Calculated properties

formula, symmetry, case, theory, remark, result, lab value
wurtzite AlN, P63mc, -, PBEsol, -, volume 10.5 Å³/atom, volume = 10.43 Å³/atom (diffraction)
In2Ga2SSe3, P3m1, -3% uniaxial strain along [11-20], r2SCAN+D4, doubtful: it includes the strain energy of another functional's geometry, energy relative to the unstrained cell 5.398 meV/atom, -
Sn₃C₂Ge, I4̄m2, -, PBE, doubtful: it includes the strain energy of another functional's geometry, formation energy 0.61 eV/atom, -
SnSi5C6, P3m1, at 3 GPa, PBE, -, volume 11.4 Å³/atom, -
Ba₃BPO₃, P6₃/mmc, -, PBE, -, volume 23.4 Å³/atom, volume = 22.13 Å³/atom (diffraction)
BaSrTi2O6, I4mm, -, r2SCAN, -, electron effective mass 0.64 m_e, -
ZrGeO₄ (zirconium germanate), Cmmm, -, PET-MAD-S 1.6 (machine-learned potential), without LO-TO splitting, highest zone-center phonon 814 cm-1, "ZrGeO4 (I41/a): highest zone-centre phonon = 802 cm⁻¹ (powder, Raman spectroscopy)"
Ba2TiSnO6, P4/mmm, +3% uniaxial strain along [110], HSE06, -, calculated smallest direct gap 3.248 eV, -
Ba₄As₃, I4̄3d, -, PBEsol, -, formation energy -1.05 eV/atom, -
InGaAlP3, Imm2, -, r2SCAN+SOC, -, calculated band gap 1.81 eV, -
Mo₃C₂P, R32, +1% biaxial strain in the (0001) plane, PBE, -, volume 12.0 Å³/atom, -
CuC2N2S2, P-1, -, LDA, -, volume 15.6 Å³/atom, "volume = 17.25 Å³/atom (300 K, diffraction)"
FeCoB₂, Pmc2₁, -, WC, -, magnetic moment 0.25 μB/atom, -
CsLiClBr, R3m, -, PET-OMat-S+D3(BJ) (machine-learned potential), without LO-TO splitting, highest zone-center phonon 254 cm-1, -
SnCuO₂, P4mm, -, r2SCAN+D3(BJ), -, density 5.640 g/cm³; mean distance to the nearest neighbour 2.005 Å; lattice constant a 3.793 Å; lattice constant c 4.385 Å; mean distance from the Cu site to its 4 nearest neighbours 1.930 Å, -
CaMgF₄, Cmc2₁, -, PBE, -, calculated band gap 6.65 eV, -
Cu4AlVO6, F222, -, PBE, -, volume 10.0 Å³/atom, -
TiRuIr₂O₈, Pmmm, -, PBE, -, density of states within about 0.4 eV of the Fermi level 0.523 states/eV per atom; shear modulus (Hill average) 99.11 GPa; Young's modulus (Hill average) 262.8 GPa, -
CdZnCl₄, I4̄, "-1.5% biaxial strain in the (100) plane, other dimensions held", PBEsol, -, mean distance to the nearest neighbour 2.296 Å; shortest distance from Zn to its first shell of neighbours 2.261 Å; longest distance from Zn to its first shell of neighbours 2.262 Å, -
Cs₃LuBr₆, Fm3̄m, at 1.5 GPa, PBE0@PBE, -, calculated smallest direct gap 6.153 eV, -
AuCr2GaO4, C2/m, -2% biaxial strain in the (001) plane, PBEsol, not the ground state, volume 11.2 Å³/atom, -
FeB-type titanium monosilicide, -, -, WC, -, density of states within about 0.2 eV of the Fermi level 0.298 states/eV per atom, -
PbHfO₂S, P4/mmm, -, PBE, -, formation energy -2.02 eV/atom, -
MgZn₂SSe₂, P3m1, -, r2SCAN, -, volume 22.8 Å³/atom, -